compound, space group, expt., theory, average volume per atom [Å³/atom]
Cu8HgMn7O16, #2, -, r²SCAN+U, 12.0
Ti3Ge2, #127, -, PBEsol, 15.6
Y2MoO5, #62, -, HSE06, 11.2
Pt2Mo-type MoNi2, -, -, PBEsol, 11.9
HoPdAs, Pnma, -, r2SCAN, 18.9
LaBi3S6, #11, -, r²SCAN+rVV10, 26.0
Bi2MgMnO6, #146, -, r²SCAN+U, 12.0
BiCu3Se4, I-42m, -, r2SCAN, 23.4
Re2Rh, Cmcm, -, r²SCAN+rVV10, 14.2
GaSiTe, #166, -, r2SCAN, 27.6
Cu2GeTe2Se, #44, -, r²SCAN+rVV10, 24.6
CoMo3Sb4O4F36, #1, -, r²SCAN+U+rVV10, 13.9
Mg8Be7GeTe16, #82, -, HSEsol, 27.8
Ti2AlSb3, #115, -, r2SCAN, 20.4
Ba2HfTiO6, P4mm, -, r²SCAN+rVV10, 13.7
Na5Hf2F13, #12, "volume 13.40 Å³/atom (293 K, diffraction)", r2SCAN, 13.1
Sm2PdO4, #139, -, r2SCAN, 13.6
Tl23CuMg4Cl32, #65, -, HSEsol, 32.5
Ba2ZnSi2O7, C2/c, "volume 14.81 Å³/atom (293 K, diffraction)", r2SCAN, 14.9
BaSrLuBiO6, #7, -, r2SCAN, 15.0
GaAlAsP, #160, -, r²SCANh, 21.5
TiGe2O6, #162, -, r2SCAN, 9.6
CaMg7Ni16O32, #121, -, r²SCAN+U, 10.1
Y2Zr3Ge4, Pnma, -, r²SCAN+rVV10, 20.9